HSE06 predicts that the (010) Sr$_{2}$ZnPBi surface (P2$_{1}$/m) (thickness t = 8.9 Å) has a calculated E$_{gap}$ of 1.3 eV.
PBEsol predicts that the (10-10) CoAg$_{2}$Cu$_{3}$ surface (P-3m1) (thickness t = 6.9 Å) has a calculated E$_{gap}$ of 0.0 eV.
Experimentally, bulk Pt (Fm-3m) has a band gap of 0 eV (a metal, no gap). HSE12s gives the (311) face-centered cubic Pt surface (thickness t = 5.9 Å) a calculated E$_{gap}$ of 0.0 eV.
HSE06 gives Sr$_{2}$VN$_{3}$ (C2/c) a calculated E$_{gap}$ of 2.6 eV.
revM06 predicts that ThPbBr$_{6}$ (P-31c) has a calculated E$_{gap}$ of 5.7 eV.
sX-LDA predicts that NaLi$_{3}$Ca$_{4}$Tl$_{4}$Sn$_{4}$ (P-43m) (remark: doubtful: the gap is so narrow that the bands may be crossed or inverted) has a calculated E$_{gap}$ of 0.1 eV.
r2SCAN+SOC predicts that the (0001) surface of VIr3 (P63/mmc) (4.3 Å film) has a calculated E$_{gap}$ of 0.0 eV.
r2SCAN gives the (0001) D019 Ti$_{3}$Sn surface (P6$_{3}$/mmc) (thickness t = 9.4 Å) a calculated E$_{gap}$ of 0.0 eV.
HSE06 predicts that the (10-10) TaAs surface (P6$_{3}$/mmc) (thickness t = 17.3 Å) has a calculated E$_{gap}$ of 0.0 eV.
HSE06 gives a film with its surfaces parallel to the (110) planes of AuAg$_{4}$ (around 9 Å thick, {210} surface in the parent cubic setting, substitutional In on the outermost Ag sites) a calculated E$_{gap}$ of 0.0 eV.
SOGGA gives the (10-11) RhPt$_{4}$ surface (R-3m) (thickness t = 9.5 Å) a calculated E$_{gap}$ of 0.0 eV.
HSE06 gives V$_{11}$Ru (Immm) a calculated E$_{gap}$ of 0.0 eV.
r2SCAN predicts that the (100) surface of MnCoNi2 (I4/mmm) (5.2 Å film) has a calculated E$_{gap}$ of 0.0 eV.
Experiment gives bulk Po (Pm-3m) a band gap of 0 eV (metallic, no gap). HSE06 gives the (311) simple cubic Po surface (thickness t = 7.0 Å) a calculated E$_{gap}$ of 0.0 eV.
HSE06 predicts that the (010) Rb$_{2}$PdO$_{2}$ surface (Cmc2$_{1}$) (thickness t = 16.8 Å) has a calculated E$_{gap}$ of 1.1 eV.
PBEsol predicts that Ta$_{3}$Nb$_{2}$Mo (Cmmm) has a calculated E$_{gap}$ of 0.0 eV.